[HSE06] Ge₂RuZr₂ [P4/mbm], uniaxial [110] strain of +1%: computed band gap = 0.00 eV
[HSE06] Co₃Fe₃Pt₂ [R3̄m]: computed band gap = 0.00 eV
[HSE06] F₄La₂SrTe₂ [I4/mmm], uniaxial [001] strain of -1%: computed band gap = 1.37 eV
[M06-SX] Pt5Au3 [R-3m]: computed band gap = 0.00 eV
[rVV10] C₄H₆O₂Se₂ [P1̄], at the lattice parameters of C₄H₆O₂S₂: computed band gap = 1.46 eV
[PBEsol+DMFT] CdCoFe₁₄ [Cmmm], biaxial ε∥ = -1.2%, (001) plane: computed band gap = 0.00 eV
[r2SCAN+D3(BJ)] C₂H₈ClNOGe [P1̄], under 4.5 GPa: computed band gap = 4.53 eV
[LAK] 3R-molybdenum diselenide, uniaxial [0001] strain of +2%: computed band gap = 1.22 eV; vs measured: MoSe2 (3-layer polytype, R3m): optical gap 1.4 eV (nanostructure, 2 layers, 4 K, photoluminescence)
[TASK] CsK₃S₂ [P4̄m2]: computed band gap = 4.87 eV
[HSE06] CaO₃Pd [P6₃/mmc]: computed band gap = 3.07 eV
[evGW0@r2SCAN] orthorhombic bismuth selenide, biaxial ε∥ = -0.75%, (001) plane: computed band gap = 1.49 eV; vs measured: unstrained Bi2Se3 (tetradymite, R-3m): band gap 0.27 eV (298 K)
[HSE06+D3] CI₂Se₄ [Pna2₁]: computed band gap = 2.35 eV
[HISS] Ru6Cd5P [Immm], on the lattice of Ru6In5P: computed band gap = 0.00 eV
[PBEsol] AgSr₅ [P4/mmm], biaxial ε∥ = +2%, (100) plane: computed band gap = 0.00 eV
[GW (G₀W₀@HSE06)] S₇Se₃Sn₄Zr [P3m1]: computed band gap = 1.50 eV
[evGW0@r2SCAN] gold(III) chloride [P2₁/c], under 1 GPa: computed band gap = 3.32 eV
[HSE03] Ba₂O₆ScTa [P4/mmm]: computed band gap = 2.10 eV; vs measured: Ba2O6ScTa (Fm-3m): band gap 4.66 eV (powder, diffuse reflectance)
[HISS] Co₄Mo₃Sn₂ [P3̄m1], shear strain of +3.38% between the [11̄00] and [0001] directions: computed band gap = 0.00 eV
[r2SCAN] Bi₂InSe₄ [Pbam], at the lattice parameters of InBi₂S₄: computed band gap = 0.00 eV
[r2SCAN] ThCr2Si2-type As₂BaPd₂ [I4/mmm], under 4.5 GPa: computed band gap = 0.00 eV; vs measured: As2BaPd2 (I4/mmm) at ambient pressure: band gap 0 eV (a metal, no gap)
[SOGGA] Ba₂Lu₂O₅ [P4/mmm]: computed band gap = 1.93 eV
[PBEsol+DMFT] Al₄Pt₂Ti [R3̄m], biaxial ε∥ = -0.75%, (112̄0) plane: computed band gap = 0.00 eV
[PBEsol] C₄N₄NiZn [P4₂/mcm], under 9 GPa: computed band gap = 2.47 eV
[HSE06] Cu₂SnTe₃ [Cm], Cm ordered phase: computed band gap = 0.00 eV
[PBEsol+D3(BJ)] C10H4F2O2S [Pnma]: computed band gap = 3.36 eV
[HSE06] Hf₄Ir₄Mo₃WZr₄ [P4̄3m], biaxial ε∥ = -1.5%, (001) plane: computed band gap = 0.00 eV
[AM05] Mg4Zn3CdSe8 [C2], +1.5% uniaxial strain along [001]: computed band gap = 1.91 eV
[TPSS] CrIr₃ [Pm3̄m], uniaxial [111] strain of +1.5%: computed band gap = 0.00 eV
[PBEsol+SOC] CaLaSe₂ [P4/mmm], biaxial ε∥ = +0.75%, (001) plane: computed band gap = 0.00 eV
[HSE06+D3] β-KrF2 [P42/mnm], at 8 GPa: computed band gap = 4.67 eV
[optPBE-vdW] C₁₇H₂₂B₁₀ [P1̄], under 1 GPa: computed band gap = 1.86 eV
[revPBE0] silane [I4̄3m], biaxial ε∥ = -0.8%, (111) plane: computed band gap = 9.11 eV